PBE predicts that Zn₂NaBaGe₂ in P-6m2 has a volume of 24.2 Å³/atom.

PET-OMat-S (machine-learned potential) predicts that NbTa₂TiO₈ in Pmmm (remark: without LO-TO splitting) has a highest phonon wavenumber at q = 0 (without LO–TO splitting) of 725 1/cm.

rev-vdW-DF2 gives CdGe₂Br₆ in P-3m1 a formation energy from the elements of -0.91 eV/atom.

MACE-MPA-0 (machine-learned potential) gives In₂CO in P-6m2 a volume of 15.7 Å³/atom.

optB88-vdW predicts that CSi₉ in Cm (remark: doubtful: it includes the strain energy of another functional's geometry) has a formation energy from the elements of 0.11 eV/atom.

optB88-vdW gives Li₂CaSiO₄ (lithium calcium silicate) in P3₁21 (+2.4% uniaxial strain parallel to [0001]) a calculated Eg of 4.95 eV.

PBE gives WSi₂ (tungsten disilicide) in P6/mmm a volume of 14.1 Å³/atom. As measured, WSi2 (I4/mmm) has a volume of 13.48 Å³/atom (diffraction).

PET-MAD-S 1.6 (machine-learned potential) predicts that BaSrF4 in P4/mmm has a frequency of the lowest Γ-point optical mode (negative values denote imaginary frequencies) of 111.2 1/cm.